Simulation summary

Task: estimate the mTASK result for In2ZnMg3(110) surface [P4/mmm, #123] (8.9 Å film).
Answer: work function φ 3.47 eV

Task: estimate the MACE-MPA-0 (machine-learned potential) result for Sn2Ca2Ba2As3P [Cm, #8].
Answer: B0 35 GPa

Task: estimate the HSE06 result for Cu2Ag3Co(11-20) surface [P3m1, #156] (6.8 Å film).
Answer: density of states within about 0.2 eV of the Fermi energy 0.231 states/eV per atom and max. atomic spin moment ms 2.096 μB

Task: estimate the r2SCAN+rVV10 result for a neutral thallium vacancy (site 2 of 2) in dithallium oxide [R-3m, #166] (24-atom cell).
Answer: average nearest-neighbor outward relaxation at the defect site 0.230 Å and largest displacement magnitude among host-lattice atoms 0.230 Å

Task: estimate the r2SCAN+D4 result for a neutral Rb vacancy (next to 4 Au and 2 I) in Rb3AuI2 [I4/mmm] (30-atom cell).
Answer: total magnetic moment per cell 1 μB and max. atomic spin moment ms 0.098 μB

Task: estimate the r2SCAN+D3(BJ)-ATM result for the (001) surface of YWN2 [Pnma] (10.4 Å film).
Answer: work function φ 4.26 eV

Q: What does HSE06 give for Zn2Cd8SeS7Te2 [C2, #5] (remark: doubtful: it includes the strain energy of another functional's geometry)?
A: The formation energy referenced to the Imm2 phases of Cd4ZnS4Te and Cd4ZnSe4Te is 0.959 meV atom⁻¹.

Task: estimate the r²SCAN result for a gallium atom occupying a platinum lattice site in L1₂-ordered AgPt3 (3.7% Ga).
Answer: density of states within about 0.4 eV of the Fermi energy 0.747 states/eV per atom

Q: What does LDA give for the (100) surface of Sc2AlSi2 [P4/mbm] (16.4 Å film)?
A: The computed bandgap energy is 0.00 eV.

Task: estimate the HSE06 result for a neutral silicon vacancy (next to 6 Hf and 3 Pd) in PdHfSi [P21/m, #11] (36-atom cell, from the pure elements) (remark: doubtful: it includes the strain energy of another functional's geometry).
Answer: defect formation enthalpy ΔHf 3.87 eV

Task: estimate the PBEsol result for a tantalum atom occupying an aluminum lattice site in AlTi2N MAX phase (1 in 8).
Answer: density of states within about 0.4 eV of the Fermi energy 0.524 states/eV per atom

Q: What does r2SCAN+SOC give for an indium atom occupying an aluminum lattice site (site 3 of 4) in Al7Ti3 [P-1, #2] (1 in 21) (remark: doubtful: it includes the strain energy of another functional's geometry)?
A: The ΔE_sub is 0.72 eV.

Q: What does SCAN+rVV10 give for a film with its surfaces parallel to the (001) planes of Mo11V (about 13 Å thick ({110} on the underlying cubic axes), with W for the outermost Mo)?
A: The work function φ is 4.99 eV.

Q: What does BEEF-vdW give for a neutral titanium vacancy (next to 3 C) in Ti3CAsN [P-3m1, #164] (48-atom cell)?
A: The density of states within about 0.4 eV of the Fermi energy is 0.408 states/eV per atom.

Q: What does PET-OMat-S (machine-learned potential) give for a nickel atom occupying a cobalt lattice site in CoRuZrSc [F-43m, #216] (1 in 8)?
A: The ΔE_sub is -0.12 eV.

Task: estimate the RS-DDH result for an antimony atom occupying a tellurium lattice site in AgSrTeF [P4/nmm, #129] (1 in 8) (remark: doubtful).
Answer: total magnetic moment per cell 1 μB

Q: What does r²SCAN give for a gallium atom occupying a boron lattice site in AlB2-type magnesium diboride (1 in 48)?
A: The lattice parameter a is 3.092 Å, the unit cell dimension c is 3.527 Å, the mean dopant–neighbour distance over the 3 closest atoms is 2.009 Å and the volume change per atom is 2.078 %.

Q: What does AM05 give for a palladium atom occupying an indium lattice site in wurtzite indium monoarsenide (5.56% Pd) (remark: doubtful)?
A: The total magnetic moment per cell is 0.010 μB and the max. atomic spin moment ms is 0.002 μB.

Q: What does r2SCAN+rVV10 give for InAgAuCa(110) surface [F-43m, #216] (4.9 Å film) (remark: doubtful: it includes the strain energy of another functional's geometry)?
A: The γ_surf is 0.82 J/m^2.

Q: What does LDA give for a lithium atom occupying a magnesium lattice site (next to 12 Mg) in AuMg7 [Fm-3m, #225] (1 in 56) (remark: doubtful)?
A: The density of states within about 0.4 eV of the Fermi energy is 0.483 states/eV per atom.

Q: What does r²SCAN give for a tin atom occupying an indium lattice site (site 1 of 2) in Al4In2P5As [P3m1, #156] (25% Sn) (remark: doubtful)?
A: The total magnetic moment per cell is 0.444 μB and the max. atomic spin moment ms is 0.110 μB.

Q: What does OFR2 give for a platinum atom occupying a palladium lattice site in Zn2PdBa [Cmcm, #63] (1 in 8)?
A: The density of states within about 0.4 eV of the Fermi energy is 0.492 states/eV per atom.

Q: What does HSE06 give for a carbon atom occupying an oxygen lattice site (site 1 of 2) in trirutile magnesium ditantalate (1 in 24)?
A: The computed largest energy gap near the Fermi level is 1.799 eV, the computed HOMO-LUMO gap is 1.799 eV, the total magnetic moment per cell is 2 μB and the max. atomic spin moment ms is 1.079 μB.
As measured, MgTa2O6 (P42/mnm) has an optical gap of 4.28 eV (at an unstated temperature, from the absorption edge in transmission, on a single crystal).

Task: estimate the PBEsol result for Zn2HgS3 [P3m1, #156].
Answer: harmonic mean of the directional hole effective masses 0.281 m0, isotropic shear modulus μ (Hill approximation) 25.83 GPa, Young's modulus E in the Hill approximation 69.04 GPa, single-crystal elastic constant C11 106.0 GPa and single-crystal elastic constant C12 49.08 GPa

Q: What does r²SCAN give for a lead atom occupying an indium lattice site (site 2 of 2) in Ga2InN2As [P3m1, #156] (1 in 8) (remark: doubtful)?
A: The ΔE_sub is 2.10 eV.

Q: What does PBEsol give for AlGa8Pd6(0001) surface [R-3, #148] (10.3 Å film)?
A: The γ_surf is 1.30 J/m^2.

Task: estimate the r2SCAN+rVV10 result for a lead atom occupying an indium lattice site in InCu6O8 [Fm-3m, #225] (1 in 4).
Answer: ΔE_sub 1.92 eV

Q: What does PBEsol give for a neutral Zn vacancy (site 4 of 7) in CaPdZn11 [P-1] (26-atom cell)?
A: The density of states within about 0.4 eV of the Fermi energy is 0.344 states/eV per atom.

Task: estimate the LDA result for a tellurium atom occupying a phosphorus lattice site (site 2 of 4) in Al4Ga3P4As3 [R3m, #160] (1 in 12).
Answer: computed largest energy gap near the Fermi level 0.977 eV and computed HOMO-LUMO gap 0.000 eV

Q: What does PET-MAD-S 1.6 (machine-learned potential) give for SnZn3Ca4 [R-3m, #166]?
A: The single-crystal elastic constant C44 is 20.99 GPa, the Poisson's ratio (Voigt–Reuss–Hill average) is 0.230, the longitudinal sound speed in the polycrystalline material is 4.129 km s⁻¹, the polycrystalline shear wave velocity is 2.446 km s⁻¹ and the Debye characteristic temperature from elastic data is 274.0 K.

Q: What does SOGGA give for a neutral magnesium vacancy in InAuMg2 [P4/mmm, #123] (32-atom cell)?
A: The density of states within about 0.4 eV of the Fermi energy is 0.346 states/eV per atom.

Q: What does HSE06 give for B substituting for C (site 5 of 6) in Ta3MoSi2C6 [P3m1] (1 in 24)?
A: The density of states within about 0.4 eV of the Fermi energy is 0.297 states/eV per atom.